Computed values

vdW-DF-cx run on LaIr₂B₂C (I4/mmm) (remark: doubtful: it includes the strain energy of another functional's geometry) finished: formation energy per atom = -0.60 eV per atom
TM run on SmIr2Sn2 (I4/mmm) finished: volume = 21.3 Å3/atom
DFT (PBEsol) run on RbK₃I₄Br₂Cl₂ (P1) finished: electron band mass = 0.70 m0
r2SCAN+D3(BJ) run on LiLa2AuO2Te2 (P-4m2) finished: low-frequency dielectric constant = 19.3
HSE06 hybrid DFT run on ScZrIn (I4mm) finished: volume = 23.0 Å3/atom
r2SCAN+SOC run on NaPS₃ (Immm) finished: volume = 24.8 Å3/atom
HSE06 hybrid DFT run on SbTe5 (P2/m) finished: density of states within about 0.4 eV of the Fermi energy = 0.359 states/eV per atom
r2SCAN+rVV10 run on Bi₄Se₂S (R3̄m), at 3 GPa finished: volume = 28.0 Å3/atom
r2SCAN meta-GGA run on Ti2Zr4N3 (Cm) finished: density of states within about 0.2 eV of the Fermi energy = 0.531 states/eV per atom
r2SCAN meta-GGA run on HfSi₂C₃ (Imm2) finished: volume = 12.0 Å3/atom
r2SCAN meta-GGA run on Hf₂ZrTi₃Nb₃Pd₃ (Cmm2) finished: volume = 17.7 Å3/atom
PET-MAD-S 1.6 (machine-learned potential) run on Cs2PbCl2At2 (I4/mmm), at 1.5 GPa finished: volume = 41.9 Å3/atom
r2SCAN+D3(BJ) run on Cu₂TeI₃Br₃ (P1) finished: volume = 31.8 Å3/atom
HSE06+BSE run on MgMoO₄ (Cmcm) finished: electron–hole binding energy of the lowest direct excitonic state = 2.147 eV, excitation energy of the lowest-lying bright excitonic state = 3.773 eV, refractive index at 589 nm including excitonic effects = 1.937 [expt.: MgMoO4 (C2/m): refractive index 1.82 (powder, at 589 nm, least principal value, grain immersion in white light)]
r2SCAN meta-GGA run on NbTi₂SiC₄ (P3m1) finished: volume = 12.6 Å3/atom
PET-OMat-S (machine-learned potential) run on ScNbRh₄ (F4̄3m) finished: min. optical phonon freq. at Γ (imag. as negative) = -90.61 cm^-1
DFT (PBEsol) run on HfZrAuAg (P4mm) finished: min. optical phonon freq. at Γ (imag. as negative) = 112.9 cm^-1, basal-plane ρ_e-ph at 300 K = 14.69 μΩ·cm, c-axis ρ_e-ph at 300 K = 17.39 μΩ·cm, electron-phonon coupling parameter = 0.249, electron mean free path at 300 K = 9.107 nm
HSE06 hybrid DFT run on CdGdPtGe₂ (I4̄m2) finished: density of states within about 0.2 eV of the Fermi energy = 0.177 states/eV per atom, spin polarisation in the vicinity of the Fermi level = -6.70 %, largest local magnetic moment (spin contribution) = 7.138 μB
r2SCAN+D3(BJ) run on Nb₅Sn (Cmmm) finished: volume = 18.2 Å3/atom
r2SCAN+rVV10 run on PbVO₂H (P4/mmm) (remark: not the ground state) finished: volume = 11.5 Å3/atom
LDA (VWN) run on RuNiAgAl2 (I4mm), +1.5% biaxial strain in the (001) plane finished: density of states within about 0.2 eV of the Fermi energy = 0.406 states/eV per atom
WC run on Pt₅Rh (P6̄2m) finished: computed bandgap = 0.00 eV
r2SCAN meta-GGA run on Be₄ZnS₅ (R3m) finished: harmonic mean of the directional hole effective masses = 0.617 m0
DFT (PBEsol) run on VZn7 (Fm-3m) finished: Poisson's ratio from the Hill-averaged bulk and shear moduli = 0.333, v_L (polycrystal) = 4.638 km s⁻¹, S-wave velocity of the polycrystalline material = 2.319 km s⁻¹, θ_D from elastic constants = 323.4 K